{"compound": "Hg2MgZn3S6", "space_group": "Cm, #8", "method": "r2SCAN", "minimum optical phonon frequency ω_min at the Γ point (imaginary modes negative) [cm-1]": 18.72}
{"compound": "Rb2KTlBr4", "space_group": "P2/m, #10", "method": "PBEsol", "Debye temperature ΘD from the average sound velocity [K]": 133.3}
{"compound": "VZrCN", "space_group": "R3m, #160", "method": "HSE06", "bulk elastic modulus [GPa]": 286}
{"compound": "Ti2PtNiGe2", "space_group": "R3m, #160", "system": "+2% uniaxial strain along [0001]", "method": "r2SCAN", "remark": "doubtful", "ε∞ (isotropic average)": 19.45, "orientationally averaged refractive index in the long-wavelength limit": 4.410}
{"compound": "SrCdAsI", "space_group": "R-3m, #166", "method": "PET-OMat-S+D3(BJ) (machine-learned potential)", "elastic stiffness coefficient c44 [GPa]": 8.96, "ν_VRH": 0.266}
{"compound": "MgZnPbSnS4", "space_group": "P2/m, #10", "method": "r²SCAN+rVV10+SOC", "theoretical energy gap [eV]": 0.00}
{"compound": "Cs2BaCl4", "space_group": "I4/mmm, #139", "method": "HLE16", "remark": "doubtful", "hole conductivity effective mass (directional harmonic mean) [m₀]": 8.489}
{"compound": "NaLiSn2Br6", "space_group": "R3, #146", "method": "PET-MAD-S 1.6 (machine-learned potential)", "minimum optical phonon frequency ω_min at the Γ point (imaginary modes negative) [cm-1]": 32.81}
{"compound": "VCrNbC3", "space_group": "C2, #5", "method": "HSE12s", "magnetic moment [Bohr magnetons per atom]": 0.38}
{"compound": "Fe2Pt3", "space_group": "I4/mmm, #139", "system": "on the lattice of Fe2Ni3", "method": "PBEsol", "density of electronic states g(E) within roughly 0.2 eV on either side of the Fermi level [states/eV per atom]": 1.320, "spin polarization near the Fermi level [%]": 25.65, "largest local magnetic moment (spin contribution) [Bohr magnetons]": 1.291}
{"compound": "BaHfSb2O8", "space_group": "C2/m", "method": "PBEsol", "bulk elastic modulus [GPa]": 38}
{"compound": "Ba2AuP", "space_group": "Fm-3m, #225", "method": "r2SCAN", "hole conductivity effective mass (directional harmonic mean) [m₀]": 0.266, "isotropic shear modulus μ (Hill approximation) [GPa]": 23.45, "E_VRH [GPa]": 59.21, "elastic stiffness coefficient c11 [GPa]": 85.50, "elastic stiffness coefficient c12 [GPa]": 19.52}
{"compound": "FrLi3S2", "space_group": "P-3m1, #164", "system": "+2% biaxial strain in the (10-10) plane", "method": "r2SCAN", "remark": "without LO-TO splitting", "highest-frequency Γ mode without LO–TO splitting [cm-1]": 663}
{"compound": "VP4", "space_group": "C2/c, #15", "system": "-0.8% biaxial strain in the (100) plane", "method": "PBEsol", "density of electronic states g(E) within roughly 0.2 eV on either side of the Fermi level [states/eV per atom]": 0.439, "ΔE vs. the undeformed cell [meV/atom]": 1.442, "⟨σ∥⟩ (tension positive) [GPa]": -1.984}
{"compound": "BiSF", "space_group": "P63mc", "method": "PET-MAD-S 1.6 (machine-learned potential)", "mean κ_lat (T = 300 K) [W/(m K)]": 2.506, "lattice thermal conductivity perpendicular to the c axis at 300 K [W/(m K)]": 3.261, "lattice thermal conductivity in the c direction at 300 K [W/(m K)]": 0.996, "Tr(κL)/3 at 300 K with zero isotopic mass variance [W/(m K)]": 2.507}
{"compound": "ScZn2", "space_group": "Fd-3m, #227", "method": "BEEF-vdW", "density of electronic states g(E) within roughly 0.4 eV on either side of the Fermi level [states/eV per atom]": 0.923, "energy difference ΔE with respect to the P6/mmm phase [meV/atom]": 31.52}
{"compound": "In3Sn2PbSb3", "space_group": "R3, #146", "method": "MACE-MPA-0 (machine-learned potential)", "mean atomic volume [A^3/atom]": 30.8}
{"compound": "Sn3SiGe4", "space_group": "Amm2", "method": "optB88-vdW", "mean atomic volume [A^3/atom]": 28.6}
{"compound": "SrGeNb2O8", "space_group": "C2/m, #12", "method": "r2SCAN", "theoretical energy gap [eV]": 4.42}
{"compound": "SrTiN2", "space_group": "R-3m, #166", "method": "HSE06", "remark": "doubtful: it includes the strain energy of another functional's geometry", "E_form [eV per atom]": -1.18}
{"compound": "Mo2RhAl", "space_group": "Pmmm, #47", "method": "r2SCAN", "mean atomic volume [A^3/atom]": 14.7}
{"compound": "SnCl2", "space_group": "C2/m, #12", "measured": "SnCl2 (Pnma): density 3.95 g/cm³ (given as specific gravity)", "method": "r²SCAN+rVV10", "D_calc [g/cm3]": 3.882, "avg. NN distance rNN [Å]": 2.735, "unit-cell parameter a [Å]": 12.27, "unit-cell parameter b [Å]": 4.167, "unit-cell edge length c [Å]": 9.521, "conventional-cell β [°]": 91.62}
{"compound": "ZrNiP", "space_group": "P-6m2, #187", "method": "PET-OMat-S (machine-learned potential)", "E_form [eV per atom]": -1.18}
{"compound": "ordered Ba0.75Sr0.25O", "space_group": "Pm-3m, #221", "method": "SevenNet-l3i5 (machine-learned potential)", "E_form [eV per atom]": -2.53}
{"compound": "RbMgTlF4", "space_group": "I4mm, #107", "method": "rSCAN", "remark": "doubtful: it includes the strain energy of another functional's geometry", "E_form [eV per atom]": -3.05}
{"compound": "Ag3AsS4", "space_group": "Pmn2_1, #31", "measured": "volume 22.33 Å³/atom (diffraction)", "method": "r²SCANh+SOC", "mean atomic volume [A^3/atom]": 22.6}
{"compound": "Li2BaSrSb2", "space_group": "P-3m1, #164", "method": "r2SCAN", "minimum optical phonon frequency ω_min at the Γ point (imaginary modes negative) [cm-1]": 71.03}
{"compound": "KRb3Pd2H4", "space_group": "Amm2", "method": "r2SCAN", "minimum optical phonon frequency ω_min at the Γ point (imaginary modes negative) [cm-1]": 38.39}
{"compound": "InZnRhO4", "space_group": "Imma, #74", "method": "HSEsol", "mean atomic volume [A^3/atom]": 11.5}
{"compound": "WC-type ZrSe", "space_group": "P-6m2", "method": "rev-vdW-DF2", "mean atomic volume [A^3/atom]": 19.9}
{"compound": "Cr2SnGe3", "space_group": "Amm2", "method": "optB88-vdW", "mean atomic volume [A^3/atom]": 15.7}
{"compound": "ScPdCoGa", "space_group": "F-43m, #216", "method": "PBEsol", "remark": "not the ground state", "minimum optical phonon frequency ω_min at the Γ point (imaginary modes negative) [cm-1]": 149.0}